Computed values

## PbTiO3 (space group Amm2)
PBEsol results
remark: doubtful: it includes the strain energy of another functional's geometry
enthalpy of formation: -2.3 eV/atom
measured: PbTiO3 (macedonite, P4mm): formation enthalpy -1198.7 kJ/mol (298.15 K)

## η2-AlCu
PET-OMAD-S (machine-learned potential) results
cell volume per atom: 14 Å^3/atom
measured: volume 14.03 Å³/atom (diffraction)

## MnFeBr4, 2D form
PBEsol results
computed band gap: 0.0 eV

## MgZnAl4O8 (space group F-43m), -3% uniaxial strain along [001]
PBE results
density: 3.998 g/cm^3
mean nearest-neighbor separation: 1.915 angstrom
minimum first-shell coordination distance d_min of Mg: 1.956 angstrom
d_max from Mg to its first coordination shell: 1.956 angstrom
mean ε_trans: 1.093 %

## InAl5P6 (space group Cm)
GFN1-xTB (tight binding) results
softest optical mode frequency at q = 0 (negative if unstable): 57.14 cm⁻¹

## Ti2HgC2 (space group P4mm)
PBE results
remark: without LO-TO splitting
maximum zone-center phonon frequency (no LO-TO splitting): 595 cm⁻¹

## Sr2HfZrO6 (space group Amm2)
PBE results
computed band gap: 3.6 eV

## ZnGaAlO4 (space group Imma), +1% biaxial strain in (001), no Poisson relaxation
PET-OMAD-S (machine-learned potential) results
strain energy per atom: 2.511 meV per atom
⟨σ∥⟩ (tension positive): 3.985 GPa

## AuInSe2 (space group P3m1)
PBE+D3(BJ)+SOC results
electronic DOS in a window of about ±0.2 eV centered on the Fermi energy: 0.201 states/eV per atom
avg. Fermi velocity vF: 2.972 10⁵ m/s

## YInAl2N4 (space group R3m)
PBE results
computed direct gap Eg,dir: 1.899 eV

## layered perovskite LiLaTiO4
PBE results
cell volume per atom: 13 Å^3/atom
measured: volume 12.28 Å³/atom (diffraction)

## In2Ga5P7 (space group R3m), +4.5% uniaxial strain along [1-100]
PBEsol results
computed band gap: 0.6 eV

## Sn7Si (space group P3m1), (0001) biaxial strain, ε = -0.75%
SevenNet-0 (machine-learned potential) results
strain energy per atom: 0.734 meV per atom
⟨σ∥⟩ (tension positive): -0.461 GPa

## GaAl2Sb2As (space group Cm)
SevenNet-l3i5 (machine-learned potential) results
cell volume per atom: 28 Å^3/atom

## K2PbSnO3 (space group C2), -1% biaxial strain in the (001) plane
PBE+D3(BJ) results
cell volume per atom: 21 Å^3/atom

## reidite (ZrSiO4)
PBE results
lattice parameter a: 4.772 angstrom
lattice parameter c: 10.62 angstrom
density: 5.035 g/cm^3
mean nearest-neighbor separation: 1.748 angstrom
minimum first-shell coordination distance d_min of O: 1.666 angstrom
d_max from O to its first coordination shell: 1.666 angstrom
measured: a = 4.776, c = 10.62 Å (diffraction), density 5.16 g/cm³ (reidite, scheelite type)

## HfTiCo3GeSi3 (space group Pm), sheared by +2.25% between the [010] and [001] axes
PBE results
electronic DOS in a window of about ±0.2 eV centered on the Fermi energy: 0.693 states/eV per atom
strain energy per atom: 1.412 meV per atom
shear stress: 1.479 GPa

## HfNbO4 (space group P-4m2), uniaxial strain ∥ [001]: +1.2%
PET-OMAD-S (machine-learned potential) results
cell volume per atom: 11 Å^3/atom

## Ga2AlAs2Sb (space group P3m1)
PBE results
elastic constant C44: 31.05 GPa
isotropic Poisson ratio (VRH): 0.246
calculated Vickers hardness (empirical relation): 5.135 GPa
speed of sound (longitudinal, polycrystalline): 4.636 km s⁻¹
polycrystalline transverse sound velocity: 2.689 km s⁻¹
θD^el: 300.8 K

## rock-salt ZnO (space group Fm-3m)
LDA results
remark: doubtful: it includes the strain energy of another functional's geometry
enthalpy of formation: -1.5 eV/atom
measured: ZnO (wurtzite, P63mc): formation enthalpy -350.5 kJ/mol (298.15 K)

## WSSe (space group Pm), (001) biaxial strain, ε = -1.2%
HSE06@PBE results
computed direct gap Eg,dir: 1.580 eV
measured: WSSe (alloy, P63/mmc): optical gap 1.77 eV (1 layer, micro-photoluminescence peak)

## Mg4Bi2O9 (space group P-3c1)
PBE results
harmonic mean of the directional hole effective masses: 2.630 m0

## TaRuCo2 (space group P4/mmm)
PET-OMat-S (machine-learned potential) results
remark: without LO-TO splitting
maximum zone-center phonon frequency (no LO-TO splitting): 233 cm⁻¹

## Ga2AlAs3 (space group P-4m2), +4.5% biaxial strain in the (110) plane
PBEsol results
remark: doubtful: the gap is so narrow that the bands may be inverted
effective mass of electrons: 0.03 m0